First-principles data

Formula, Symmetry, Case, Theory, Remark, Result, experiment
Ta6GeSi2, P-62m, -, TM, -, average volume per atom 16.3 Å³/atom, -
Ga4NAs3, Amm2, same cell size and shape as Al4NAs3, r²SCAN, -, minimum optical phonon frequency ω_min at the Γ point (imaginary modes negative) 57.92 cm⁻¹, -
BaTiAs2, P63/mmc, same cell size and shape as BaHfAs2, PBEsol+DMFT, -, calculated bandgap energy 0.00 eV, -
PdCd2Ga, Fmmm, -, GGA-PBEsol, -, average volume per atom 17.5 Å³/atom, -
L10 VIr, P4/mmm, -, GGA-PBEsol, -, average volume per atom 13.4 Å³/atom, volume = 13.79 Å³/atom (diffraction)
wurtzite SiGe, P63mc, -, GGA-PBEsol, -, ΔE relative to the ZB phase 11.08 meV atom⁻¹, -
Ge5Si3, R3m, "uniaxial ε_[11-20] = +2.4%, ε_⊥ = 0", Tersoff (force field), -, strain energy 6.312 meV atom⁻¹; uniaxial stress (tension positive) 3.845 GPa, -
TaSn, P213, -, DFT-LDA, -, density of electronic states g(E) within roughly 0.2 eV on either side of the Fermi level 0.385 states/eV per atom, -
BaGaGeF, P4/nmm, -, DFT-LDA, -, density of electronic states g(E) within roughly 0.2 eV on either side of the Fermi level 0.096 states/eV per atom, -
Fr2Na3Cl5, C2/m, -, GGA-PBEsol, -, highest phonon frequency at q = 0 for the cell used in the calculation 195.5 cm⁻¹, -
K2InLiTeSe, I212121, -, r2SCAN+D4, doubtful, hole effective mass m_h* harmonically averaged over directions 0.892 m_e, -
Ti6In2CN, Fm-3m, -, PET-OMAD-S (machine-learned potential), -, formation enthalpy -0.82 eV atom⁻¹, -
TiCrNiAl, F-43m, +1.2% uniaxial strain along [001], HSE, -, total magnetic moment per atom 1.25 μB per atom, -
InGaAlBAsN3, P1, -, HSE, -, calculated bandgap energy 1.20 eV, -
VWS4, Amm2, same cell size and shape as NbWS4, r2SCAN+rVV10, -, total magnetic moment per atom 0.16 μB per atom, -
BaSr5Ni2O8, C2, -, r2SCAN+rVV10, -, formation enthalpy -2.49 eV atom⁻¹, -
K4H2ClBr, P2/m, -, r2SCAN+D4, -, minimum optical phonon frequency ω_min at the Γ point (imaginary modes negative) 56.94 cm⁻¹; direction-averaged optical dielectric constant 2.466; direction-averaged n(0) 1.570, -
BaCa3Se4, Pm-3m, -, r²SCAN, -, "longitudinal sound velocity v_l (polycrystalline) 4.654 km/s; speed of sound (shear waves, polycrystal) 2.740 km/s; θ_D^el 293.1 K", -
AgHg2GaS4, I-42m, "biaxially strained by +2% in the (001) plane, cell otherwise fixed", r²SCAN, without LO-TO splitting, top zone-centre optical mode 314 cm⁻¹, -
MgCdZnO3, P3m1, -, PET-MAD-S 1.6 (machine-learned potential), -, B_0 121 GPa, -
RbCa4P2As, P4/mmm, -, GGA-PBEsol, -, minimum optical phonon frequency ω_min at the Γ point (imaginary modes negative) -29.12 cm⁻¹, -
IrRhZnAl, F-43m, (110) in-plane biaxial strain of -1.6%, HSEsol+SOC, -, density of electronic states g(E) within roughly 0.2 eV on either side of the Fermi level 0.185 states/eV per atom; Fermi-surface average of v_F 11.71 10⁵ m/s; strain energy 10.18 meV atom⁻¹; average in-plane stress (tensile positive) -8.124 GPa, -
MgLuAlO4, Imma, -, r2SCAN+D3(BJ), -, conduction-band effective mass 0.40 m_e, -
NbCo5, F-43m, external pressure of 6 GPa, PET-OMat-S (machine-learned potential), -, average volume per atom 11.7 Å³/atom, -
IrCd2, Fm-3m, -, r²SCAN, -, "elastic constant C44 25.10 GPa; Voigt-Reuss-Hill Poisson ratio ν_VRH 0.389; longitudinal sound velocity v_l (polycrystalline) 3.559 km/s; speed of sound (shear waves, polycrystal) 1.516 km/s; θ_D^el 184.3 K", -
PbBi2ZrO6, R3, -, GGA-PBEsol, -, minimum optical phonon frequency ω_min at the Γ point (imaginary modes negative) 76.58 cm⁻¹; direction-averaged optical dielectric constant 6.756; direction-averaged n(0) 2.599; refractive index difference n_e − n_o -0.123, -
Ni2Cu3, C2/m, -, HSE, -, density of electronic states g(E) within roughly 0.2 eV on either side of the Fermi level 0.330 states/eV per atom, -
In4AlP3N2, Cm, -, rev-vdW-DF2, doubtful: it includes the strain energy of another functional's geometry, mixing energy relative to In4AlP5 and In4AlN5 in the Imm2 structure 99.88 meV atom⁻¹, -
Hf2ZrSnSe8, C2/m, -, rev-vdW-DF2, doubtful: it includes the strain energy of another functional's geometry, formation enthalpy -1.06 eV atom⁻¹, -
Ag2Al, P21/m, -, HSE, without LO-TO splitting, top zone-centre optical mode 254 cm⁻¹, -
BeCu2BrCl3, Cm, (010) in-plane biaxial strain of -1.6%, GGA-PBEsol, -, minimum optical phonon frequency ω_min at the Γ point (imaginary modes negative) 55.45 cm⁻¹, -
CoFeSb, P4/nmm, -, HISS, -, calculated bandgap energy 0.00 eV, -